CsLuFeO3 (Imm2, #44) was studied in DFT-LDA, where its atomic volume equals 14.2 A^3/atom.

MgZnSc4O8 (F-43m, #216) was studied in DFT (PBEsol), where its atomic volume equals 11.8 A^3/atom.

Within DFT (PBEsol), CdCrSe2 (R3m, #160) (uniaxial [11-20] strain of -2%) is found to have an atomic volume of 25.5 A^3/atom.

Within PBE+D3(BJ), HfSSe (P-3m1, #164) is found to have an atomic volume of 22.9 A^3/atom.

When unstrained PtSn4 (Ccce) is measured, the volume is 23.39 Å³/atom (diffraction). Within rev-vdW-DF2, PtSn4 (Ccce) (+0.5% biaxial strain in the (001) plane) is found to have an atomic volume of 24.3 A^3/atom.

NbReS4 (P-6m2) was studied in rev-vdW-DF2, where its atomic volume equals 18.3 A^3/atom.

Experimentally, Cs2PtI6 (Fm-3m) has a volume of 38.59 Å³/atom (diffraction). vacancy-ordered double perovskite Cs2PtI6 was studied in optB88-vdW, where its atomic volume equals 41.9 A^3/atom.

Within r2SCAN meta-GGA, Li2TaNbO6 (C2) (-1% biaxial strain in the (100) plane) is found to have an atomic volume of 11.7 A^3/atom.